DFT results

We ran DFT (PBEsol) on Cs2Tl3I5 in C2/m and found that its enthalpy of formation is -1.1 eV/atom.

When the (001) surface plane of Mg2Pd3Zn4 in C2/m (15.0 Å film) is calculated with EV93, the WF is 3.9 eV.

When the (100) surface plane of Hf2CuGa2 in P4/mbm (9.5 Å film) is calculated with BEEF-vdW (remark: doubtful: it includes the strain energy of another functional's geometry), the surface energy γ is 1.9 J/m².

We ran HSE06 hybrid DFT on a neutral carbon self-interstitial (C_i) in Zr6CN2 in P-31m (27-atom cell) and found that its density of electronic states g(E) within roughly 0.4 eV on either side of the Fermi level is 0.463 states/eV per atom.

When cadmium at the gallium position (CdGa) in NiGaF6 in R-3 (1 in 4) is calculated with DFT (PBEsol) (remark: doubtful), the substitution energy is 2.9 eV.

When a neutral Ba vacancy in BaSrCoWO6 in F-43m (40-atom cell, from the pure elements) is calculated with DFT (PBEsol) (remark: not the ground state), the energy of formation is 6.0 eV.

When W2Al5 in P4/mbm is calculated with MS0, the calculated band-gap energy is 0.0 eV.

When the (110) surface of W2PtPd3 in Pmm2 (9.0 Å film) is calculated with MS0, the WF is 5.2 eV.

We ran DFT (PBEsol) on the (101) surface plane of TiV3 in P4/nmm (8.7 Å film) and found that its surface energy γ is 2.6 J/m².

When the (100) surface plane of In2Te in Cmcm (6.5 Å film) is calculated with DFT-LDA (remark: doubtful: it includes the strain energy of another functional's geometry), the surface energy γ is 0.4 J/m².

When the (110) surface plane of LaYAuZn in P4mm (7.7 Å film) is calculated with SCAN+rVV10 (remark: doubtful: it includes the strain energy of another functional's geometry), the surface energy γ is 1.1 J/m².

We ran DFT (PBEsol) on the (100) surface plane of BaPt2Al2 in P4/nmm (6.6 Å film) and found that its WF is 3.4 eV.

We ran vdW-DF3-opt1 on an isolated sheet of Hf4ZrSe10 in C2/m (2 layers) and found that its electron affinity is 5.2 eV.

We ran HSE06 hybrid DFT on Mg substituting for Na (site 3 of 3) in Na3InCl6 in R3 (1 in 9) and found that its unit cell dimension a is 6.921 Å, its length of lattice vector c is 18.54 Å, its average distance from the dopant site to its 6 nearest neighbors is 2.566 Å and its change in average atomic volume is 0.760 %.

We ran r2SCAN+SOC on the (100) surface plane of HfZrZn4 in Immm (4.3 Å film) and found that its surface energy γ is 1.6 J/m².

In the lab, CaAu2Ge2 (I4/mmm) shows a volume of 20.08 Å³/atom (diffraction). When CaAu2Ge2 in Fmmm is calculated with DFT (PBEsol), the volume is 20 Å^3/atom.

When the (010) surface plane of Hf3PTe3 in P21/m (9.6 Å film) is calculated with DFT (PBEsol), the surface energy γ is 1.1 J/m².

Experiment gives Pt (Fm-3m) a work function of 5.5 eV (single crystal, (110) face). We ran HSE06 hybrid DFT on the (110) surface plane of platinum in I4/mmm (21.3 Å film) and found that its WF is 5.7 eV.

When the (100) surface plane of YScGa in P4/nmm (10.6 Å film) is calculated with DFT (PBEsol), the density of electronic states g(E) within roughly 0.2 eV on either side of the Fermi level is 1.758 states/eV per atom.

We ran optB88-vdW on ruthenium at the aluminum position (RuAl) in delafossite copper(I) aluminate in R-3m (1 in 7) and found that its net spin magnetization integrated over the cell is 1 μB and its maximum local spin moment is 0.752 μB.

When a neutral Ga vacancy (site 2 of 5) in Ga5N3P2 in R3m (30-atom cell) is calculated with DFT-LDA, the density of electronic states g(E) within roughly 0.4 eV on either side of the Fermi level is 0.259 states/eV per atom.

When MnPt2Ni4 in P-1 is calculated with DFT (PBEsol), the unit cell dimension a is 2.664 Å, the lattice constant b is 4.463 Å, the length of lattice vector c is 7.551 Å, the mass density is 13.20 g/cc, the avg. NN distance rNN is 2.490 Å and the Mn–neighbour distance averaged over the 12 closest atoms is 2.645 Å.

We ran rev-vdW-DF2 on the (110) surface plane of Pb5S3Se2 in I4/mmm (6.0 Å film) and found that its IP is 4.5 eV.

When MgAl2Te4 in Ama2 is calculated with HSE06 hybrid DFT, the calculated band-gap energy is 1.7 eV.

We ran vdW-DF on a (001)-oriented slab of Nb2W (about 10 Å thick, with Ta for the outermost Nb) and found that its WF is 3.3 eV.

We ran HISS on manganese at the ruthenium position (MnRu) in WRu12 in Im-3 (1 in 24) and found that its density of electronic states g(E) within roughly 0.4 eV on either side of the Fermi level is 0.629 states/eV per atom, its spin polarisation in the vicinity of the Fermi level is 6.03 %, its net spin magnetization integrated over the cell is 0.885 μB and its maximum local spin moment is 4.192 μB.

When an isolated sheet of ZnS2C2O6F6 in R-3 (1 layer) is calculated with HSE06+D3, the avg. NN distance rNN is 1.426 Å, the vertical distance between the top and bottom atoms is 7.789 Å and the unit cell dimension a is 4.957 Å.

We ran r2SCAN meta-GGA on a neutral nitrogen monovacancy (v_N) (site 3 of 3) in Nb4VC2N3 in P3m1 (40-atom cell, from the pure elements) and found that its energy of formation is 3.6 eV.

When lutetium at the scandium position (LuSc) in Sc4TiAl3 in P4/mmm (1 in 16) is calculated with DFT (PBEsol), the density of electronic states g(E) within roughly 0.4 eV on either side of the Fermi level is 0.782 states/eV per atom, the spin polarisation in the vicinity of the Fermi level is 8.40 %, the net spin magnetization integrated over the cell is 11.64 μB and the maximum local spin moment is 1.650 μB.

We ran DFT (PBEsol) on the (100) surface plane of Y5SnSe4 in I4/m (9.2 Å film) and found that its WF is 3.1 eV.

We ran r2SCAN meta-GGA on a neutral yttrium monovacancy (VY) in Y2ScCu3 in P4/mmm (24-atom cell) (remark: doubtful: the result may have an error that comes from the set-up or the analysis) and found that its average nearest-neighbor outward relaxation at the defect site is 0.092 Å.

When the (010) surface plane of Ca2ZrSnS6 in P21/c (14.0 Å film) is calculated with DFT (PBEsol), the electron affinity is 5.2 eV.